Formula	Symmetry	System	Theory	Remark	Result	experimental value
PdBaTe₂O₆	C2/c, monoclinic	-	DFT-LDA	doubtful: it includes the strain energy of another functional's geometry	formation energy -1.63 eV/atom	-
Mg3HgS4	Cmmm	-	r2SCAN meta-GGA	-	volume 18.6 Å³/atom	-
HgHfTe₂	R-3m, rhombohedral	-	GGA-PBEsol	without LO-TO splitting	highest zone-center phonon frequency 183 cm-1	-
MgSr₅O₆	C2/m, monoclinic	+1% biaxial strain in the (100) plane	HSE06 hybrid DFT	-	computed smallest direct gap 4.941 eV	-
ZnIn2Te4	I-4	-	GGA-PBEsol	-	volume 32.8 Å³/atom	-
CuIr₂Ru	P4/mmm, tetragonal	-	r2SCAN+rVV10	-	density of states within about 0.2 eV of the Fermi level 0.765 states/eV per atom; mean Fermi velocity 5.088 10⁵ m/s	-
IrMo	P4/mmm, tetragonal	-	r2SCAN meta-GGA	-	density of states within about 0.2 eV of the Fermi level 0.473 states/eV per atom; mean Fermi velocity 7.773 10⁵ m/s	-
Au₂RbSbSe₄	I222, orthorhombic	at 1.5 GPa	HSE06 hybrid DFT	-	volume 30.4 Å³/atom	-
SrTaIr	P4/nmm	-	MS-B86bl	-	volume 26.2 Å³/atom	-
MgBaO₂	P4/nmm, tetragonal	-	MACE-MPA-0 (machine-learned potential)	-	volume 15.8 Å³/atom	-
Cd3Be2S4Te	R3m	-	HSE06 hybrid DFT	-	formation energy -0.74 eV/atom	-
LaZnPO	R-3m	-	r2SCAN meta-GGA	-	density 5.643 g/cm³; mean distance to the nearest neighbour 2.420 Å; lattice constant a 4.029 Å; lattice constant c 31.55 Å; mean distance from the La site to its 4 nearest neighbours 2.418 Å	-
MgBi2HfO6	R3	-	HSE06+BSE	-	refractive index at 589 nm with excitons 2.484	-
K₂TeSOF₄	Cm, monoclinic	-	GGA-PBEsol	-	volume 20.4 Å³/atom	-
Au₂TiHf	P4mm, tetragonal	-	HSE06 hybrid DFT	-	volume 18.1 Å³/atom	-
Ba2Sr2Cd4Si3Ge	I4mm	on the lattice of Ba2Sr2Mg4Si3Ge	r2SCAN meta-GGA	-	density of states within about 0.4 eV of the Fermi level 0.165 states/eV per atom	-
C15 NaPt2	Fd-3m	-	HISS	-	volume 17.5 Å³/atom	volume = 17.45 Å³/atom (diffraction)
Co₂FeSb	I4/mmm, tetragonal	-1.5% biaxial strain in the (001) plane, other dimensions held	GGA-PBEsol	without LO-TO splitting	highest zone-center phonon frequency 259 cm-1	-
MnCuAs	P4/nmm, tetragonal	-2% biaxial strain in the (001) plane	CHGNet 0.3.0 (machine-learned potential)	not the ground state	volume 13.9 Å³/atom	-
Sr2AlNbO6	Fm-3m	+1.6% uniaxial strain along [110]	r2SCAN meta-GGA	without LO-TO splitting	highest zone-center phonon frequency 840 cm-1	-
AgAu₂CdBa	F222, orthorhombic	-	HSE06 hybrid DFT	-	volume 25.4 Å³/atom	-
Y4Sc	I4/m	-	r2SCAN meta-GGA	-	resistivity from phonons at 300 K (in the basal plane) 101.5 μΩ cm; resistivity from phonons at 300 K (along c) 73.00 μΩ cm; electron-phonon coupling constant λ 0.784; electrons' mean free path at 300 K 1.607 nm	-
Ge3Si6C	Cm	-1.5% uniaxial strain along [001]	MACE-MPA-0 (machine-learned potential)	-	lowest optical phonon at the zone centre (negative if imaginary) 96.18 cm⁻¹	-
Al₂GaInN₄	R3m, rhombohedral	-3.6% biaxial strain in the (0001) plane, other dimensions held	PBE0	-	computed band gap 2.87 eV	-
cubic perovskite ZrBaO₃	-	-	r2SCAN+D3(BJ)-ATM	-	volume 14.8 Å³/atom	volume = 14.73 Å³/atom (diffraction)
Al₂IrMo₅	P-4m2, tetragonal	-	r2SCAN+SOC	-	density of states within about 0.2 eV of the Fermi level 0.593 states/eV per atom	-
gamma-CuTi	-	-	r2SCAN meta-GGA	-	lowest optical phonon at the zone centre (negative if imaginary) 180.5 cm⁻¹	-
LiLaSTe	R-3m, rhombohedral	-0.75% biaxial strain in the (10-10) plane	HSE12s	-	computed smallest direct gap 3.206 eV; energy relative to the unstrained cell 0.674 meV/atom; mean in-plane stress, positive in tension -0.524 GPa	-
Ga₂Se₂Te	I4₁md, tetragonal	-1% uniaxial strain along [001]	AM05	-	volume 28.8 Å³/atom	unstrained Ga2Se2Te (I41md): volume = 28.26 Å³/atom (diffraction)
GaPt₂Ag₄Si	P-6m2, hexagonal	on the lattice of Mg4Pt2GaSi	HSE06 hybrid DFT	-	computed band gap 0.00 eV	-
Al₃AuSc₂	Pmm2, orthorhombic	-	HSE06 hybrid DFT	doubtful: it includes the strain energy of another functional's geometry	formation energy -0.65 eV/atom	-
Mg2Al2S2Se3	P-3m1	-	PBEsol+D4+SOC	-	lowest optical phonon at the zone centre (negative if imaginary) 39.53 cm⁻¹	-